Simulation summary

At the PBEsol level, Hf₂Zr₂CN₃ [P-3m1] (remark: without LO-TO splitting) shows a highest-frequency Γ mode without LO–TO splitting of 699 cm-1.
At the TASK level, Na₃InI₂Cl₄ [P-1] shows a computed electronic band gap of 3.32 eV.
At the HSE06 level, Ge8SiC [Imm2] (-3.6% biaxial strain in the (001) plane) shows an energy difference ΔE with respect to the unstrained lattice of 29.57 meV atom⁻¹ and an average in-plane normal stress (+ tensile, − compressive) of -6.865 GPa.
According to r2SCAN+SOC, MgCdHg2Te4 [I-42m] (remark: doubtful: it includes the strain energy of another functional's geometry) has a heat of formation of -0.51 eV/atom.
According to MACE-MPA-0 (machine-learned potential), ordered Mg₀.₅Zn₀.₅PtO₃ [R3] has a heat of formation of -1.23 eV/atom.
At the r2SCAN+SOC level, NbWSi [Pnma] shows a heat of formation of -0.43 eV/atom.
According to PBEsol, Bi₃SbNb₄O₁₆ [P1] (remark: doubtful: the cell isn't fully relaxed) has a heat of formation of -2.17 eV/atom.
At the AM05 level, TiAgZnAl [F-43m] shows an average volume per atom of 15.5 A^3/atom.
At the HSE06 level, Ta₂NbPt [P4/mmm] shows a density of states N(E) averaged over approximately EF ± 0.2 eV of 0.706 states/eV per atom and a Fermi-surface average of vF of 3.895 10⁵ m/s.
At the r2SCAN level, Ca₄GaSb [P4/mmm] shows an average volume per atom of 33.7 A^3/atom.
According to SevenNet-l3i5 (machine-learned potential), ordered Cs₀.₅Rb₁.₅Te [P-4m2] has a bulk elastic modulus of 11 GPa.
According to r2SCAN, ordered In₀.₂Al₀.₈As₀.₈P₀.₂ [R3m] has an average volume per atom of 23.4 A^3/atom.
At the r2SCAN level, PbSi7C8 [R3m] (remark: without LO-TO splitting) shows a highest-frequency Γ mode without LO–TO splitting of 961 cm-1.
At the M06 level, akimotoite (magnesium metasilicate) [R-3] (+1.5% [1-100] uniaxial strain) shows a computed lowest direct bandgap of 9.116 eV. In the lab, unstrained MgSiO3 (enstatite, Pbca) shows a band gap of 8.8 eV (300 K, normal-incidence specular reflectance).
At the PET-OMat-S (machine-learned potential) level, D022 VPt₃ [I4/mmm] (-0.75% [110] uniaxial strain) shows an average volume per atom of 14.9 A^3/atom. In experiments on unstrained VPt3 (I4/mmm), the volume is 14.36 Å³/atom (diffraction).
According to r2SCAN, WAs2 [C2/m] (+3% uniaxial strain along [010]) has a maximum first-shell bond length around tungsten of 3.449 angstrom and a mean lateral strain ε_lat of -0.688 %.